Simulation summary

FeNiAs4 in R-3m, Si substituting for As (4-fold site), 1 in 16 | PET-OMat-S (machine-learned potential) | energy of substitution: 0.0 eV
V6FeNi in Pm-3, Ga substituting for Fe, 1 in 4 | PBE | energy of substitution: 0.2 eV
GaNi2As in Pmn21, (100) face, 3.5 Å film | PBEsol | WF: 4.6 eV
C15 V2Zr in Fd-3m, Ta dopant on a Zr site (Ta_Zr), 1 in 8 | LDA | D(E) averaged from about 0.4 eV below to about 0.4 eV above E_F: 1.765 states/eV per atom
MgSc2S4 in Fd-3m | PBEsol | atomic volume: 21 Å³ per atom [expt.: volume = 21.43 Å³/atom (diffraction)]
Ga5In3P6AsSb in Cm | MS2 (remark: doubtful: it includes the strain energy of another functional's geometry) | heat of formation: -0.3 eV per atom
ordered Ge1.5Si1.5N4 in R3, neutral N-site vacancy (VN) (next to 2 Ge and 1 Si), 28-atom cell | PBE | average outward breathing displacement of the defect's nearest neighbours: -0.098 Å | maximum atomic displacement in the host lattice: 0.283 Å
Cu2NiCo in Pmmm | MACE-MPA-0 (machine-learned potential) | softest optical mode frequency at q = 0 (negative if unstable): 97.48 cm^-1
ordered Zr0.5Ti0.5Si2 in F222, neutral B interstitial defect (B_i), 36-atom cell, from the pure elements | PET-MAD-S 1.6 (machine-learned potential) | defect formation enthalpy ΔH_f: -0.2 eV
Mo3Se2S4, ultrathin sheet | PBEsol (remark: doubtful: it includes the strain energy of another functional's geometry) | ΔE_mix vs. isostructural 2D MoSe2 and 2D MoS2: -2.469 meV per atom
CuK5Sb2 in R-3m, Sn dopant on a Sb site (SnSb), under +1.2% of biaxial strain in the (0001) plane (on the ordered crystal's own axes), 1 in 8 | PBEsol | length of lattice vector a: 5.961 Å | lattice parameter c: 27.94 Å | average distance from the impurity site to its closest neighbour: 2.486 Å | volumetric strain based on volume per atom: 0.525 %
Au4Ti in I4/m, (110) face, 13.6 Å film | r2SCAN (remark: doubtful: it includes the strain energy of another functional's geometry) | surface energy: 1.2 J/m^2
wurtzite aluminum arsenide in P63mc, (11-20) face, 10.0 Å film | r2SCAN+D3(BJ) | theoretical band-gap energy: 1.9 eV [expt.: bulk AlAs (F-43m): band gap = 2.2 eV (0 K)]
ZrHf2C3 in P-3m1 | WC (remark: doubtful: it includes the strain energy of another functional's geometry) | heat of formation: -1.1 eV per atom
zirconium diboride, thin (11-20)-oriented layer, about 9 Å thick | LDA | WF: 4.2 eV
ZrHfGe2O8 in P422 | PBEsol | theoretical largest spacing between adjacent energy levels near the Fermi level: 3.675 eV | theoretical ε(lowest unoccupied) − ε(highest occupied): 3.675 eV
Al4CuTi in I4/mmm, Ge dopant on an Al site (GeAl), 25% Ge | LDA (remark: doubtful) | D(E) averaged from about 0.4 eV below to about 0.4 eV above E_F: 0.417 states/eV per atom
B2 NiAl in Pm-3m | r2SCAN | heat of formation: -0.7 eV per atom [expt.: formation enthalpy = -28.3 kcal/mol (CsCl type, 298 K)]
ordered Hf0.25Zr0.75O2 in Pmm2, vanadium dopant on a Zr site (site 2 of 2), 1 in 12 | PBE (remark: doubtful) | highest spin moment of any atom: 0.731 Bohr magnetons
SnNi3 in Pmmn, (100) face, 8.5 Å film | MACE-MPA-0 (machine-learned potential) | surface energy: 1.5 J/m^2
ordered Cd0.5Zn0.5Se in P3m1, (11-20) face, 8.3 Å film | PBEsol | nearest-neighbor distance averaged over all atoms: 2.453 Å | slab thickness between the outermost nuclei: 6.907 Å | shortest interatomic distance: 2.373 Å
indium monotelluride in P63/mmc, ultrathin sheet, 2 layers | PBE+D3(BJ) | IP: 5.1 eV
Cd2MgCl6 in P-31m, ultrathin sheet, 2 layers | HSE06@PBE | IP: 8.9 eV
rutile manganese(II) fluoride in P42/mnm, (001) face, 6.6 Å film | PBEsol (remark: not the ground state) | conduction band minimum below the vacuum level: 3.0 eV